Q: What does PBEsol give for PbSn9 [No. 5]?
A: The cell length a is 10.44 Å, the length of lattice vector b is 8.366 Å, the unit cell dimension c is 6.274 Å, the density is 7.749 g cm⁻³, the mean nearest-neighbor separation is 3.018 Å and the β angle of the conventional unit cell is 93.82 °.

Q: What does r2SCAN give for a sheet of HfSe2 (on the lattice of TiSe2)?
A: The mean nearest-neighbor separation is 2.626 Å, the height difference Δz between the highest and lowest atoms is 3.272 Å and the average distance from the Hf site to its 6 nearest neighbors is 2.626 Å.

Q: What does PBE+D3(BJ) give for ordered W0.5Mo0.5SSe [No. 8] (ε_[010] = -0.8%, uniaxial)?
A: The elastic strain energy is 0.814 meV per atom and the stress along the uniaxial loading direction (positive for tension) is -1.673 GPa.

Task: estimate the PBEsol result for ordered Mg0.5Zn0.5O [No. 6].
Answer: calculated Eg^dir 1.572 eV
In the lab, Mg0.5Zn0.5O (alloy, P63mc) shows a band gap of 4.5 eV (film).

Q: What does LDA give for titanium disulfide [No. 164] (+2% (0001) biaxial strain)?
A: The volume per atom is 17.8 Å3/atom.
Experimentally, unstrained TiS2 (P-3m1) has a volume of 19.14 Å³/atom (diffraction).

Q: What does WC give for In2AsAlN4 [No. 82]?
A: The calculated Eg^dir is 0.639 eV.

Q: What does rev-vdW-DF2 give for Sr2Ca2As2O [No. 35]?
A: The hole effective mass (harmonic mean over directions) is 0.338 m_e.

Q: What does r2SCAN give for Nb7MoN8 [No. 25]?
A: The volume per atom is 10.6 Å3/atom.

Q: What does PBEsol give for Ru3Co2NiAl6 [No. 65]?
A: The density of electronic states g(E) within roughly 0.4 eV on either side of the Fermi level is 0.588 states/eV per atom.

Q: What does PBEsol give for SiSn [P-6m2]?
A: The modulus of rigidity (Hill average) is 37.48 GPa, the Hill-averaged Young's modulus is 93.58 GPa, the elastic stiffness coefficient c11 is 120.2 GPa, the elastic stiffness coefficient c12 is 38.31 GPa, the elastic stiffness coefficient c13 is 25.40 GPa and the elastic stiffness coefficient c33 is 139.7 GPa.

Q: What does PET-MAD-S 1.6 (machine-learned potential) give for Cd2Hg5Se7 [R3m]?
A: The elastic stiffness coefficient c44 is 11.18 GPa, the Poisson's ratio from the Hill-averaged bulk and shear moduli is 0.372, the polycrystalline longitudinal sound velocity is 2.995 km/s, the isotropic aggregate VS is 1.354 km/s and the θD from the mean sound velocity is 147.0 K.

Task: estimate the PBEsol result for ordered HgS0.625Se0.375 [No. 156] (ε_[0001] = +0.8%, uniaxial).
Answer: elastic strain energy 0.324 meV per atom and stress along the uniaxial loading direction (positive for tension) 0.509 GPa

Q: What does PBEsol give for a sheet of MoS2 (on the lattice of MoSe2)?
A: The electron affinity (EA) is 4.80 eV.

Task: estimate the r2SCAN result for cubic lanthanum aluminate [No. 221] (ε_[111] = -0.8%, uniaxial).
Answer: volume per atom 10.8 Å3/atom
Experimentally, unstrained LaAlO3 (Pm-3m) has a volume of 11.11 Å³/atom (diffraction).

Task: estimate the r2SCAN result for Rb2AgSbCl6 [No. 225] (-1.2% (111) biaxial strain).
Answer: effective mass of electrons 0.36 m_e

Q: What does PBE give for NbW3Si8 [Cmmm] (+2% uniaxial strain along [010])?
A: The density of electronic states g(E) within roughly 0.4 eV on either side of the Fermi level is 0.243 states/eV per atom.

Task: estimate the HSE06@PBE result for HfZrO4 [P-4m2] (-1.6% biaxial strain in the (001) plane).
Answer: calculated bandgap 6.41 eV

Task: estimate the LDA result for Ni2AlAs [Pmn21] (+0.8% biaxial strain in the (001) plane).
Answer: density of electronic states g(E) within roughly 0.2 eV on either side of the Fermi level 0.284 states/eV per atom, elastic strain energy 1.216 meV per atom and average in-plane normal stress (+ tensile, − compressive) 1.842 GPa

Task: estimate the PBE result for Rb2AuMnCl6 [P-3m1].
Answer: volume per atom 28.4 Å3/atom

Task: estimate the GFN1-xTB (tight binding) result for Pb4SnSe4Te [No. 160] (-2.25% (0001) biaxial strain).
Answer: elastic strain energy 6.757 meV per atom and average in-plane normal stress (+ tensile, − compressive) -1.748 GPa

Q: What does BLYP give for IrCuAl2 [No. 99]?
A: The ΔHf is -0.50 eV per atom.

Task: estimate the SevenNet-l3i5 (machine-learned potential) result for ordered CdS0.75Se0.25 [No. 156].
Answer: volume per atom 27.1 Å3/atom

Q: What does PBEsol give for PbRuP2 [No. 160] (2 GPa)?
A: The volume per atom is 21.5 Å3/atom.

Q: What does PBE give for epsilon-iron (ε_[11-20] = -3%, uniaxial) (remark: doubtful)?
A: The volume per atom is 10.0 Å3/atom.
In the lab, unstrained Fe (Im-3m) shows a volume of 11.64 Å³/atom (10 K, diffraction).

Task: estimate the PBEsol result for a sheet of Bi2InSbTe6 (remark: doubtful).
Answer: hole effective mass (harmonic mean over directions) 0.351 m_e

Q: What does r2SCAN give for strontium aluminum niobate [No. 123] (under biaxial strain of -3% in the (100) plane, other dimensions fixed)?
A: The mean nearest-neighbor separation is 2.029 Å, the minimum first-shell distance around O is 1.861 Å and the longest O bond length in the first coordination shell is 1.965 Å.

Task: estimate the PBE+D3(BJ) result for zinc tin nitride [No. 187].
Answer: ΔHf 0.73 eV per atom

Q: What does PBE+D3(BJ) give for ordered HfSe1.5Te0.5 [No. 164]?
A: The cell length a is 3.745 Å, the unit cell dimension c is 24.93 Å, the density is 7.914 g cm⁻³ and the mean nearest-neighbor separation is 2.717 Å.

Task: estimate the HSE03 result for Au2O3 [Fdd2].
Answer: calculated bandgap 2.18 eV

Q: What does LDA give for CoAgAl2 [No. 123] (collinear AFM, moments changing sign from one (100) plane to the next)?
A: The total magnetic moment per atom is 0.00 μB/atom.

Q: What does PBEsol give for a two-dimensional structure of ZrSnS4?
A: The electron affinity (EA) is 6.29 eV.

Q: What does PBE give for Hf2PtCu [No. 123]?
A: The ΔHf is -0.56 eV per atom.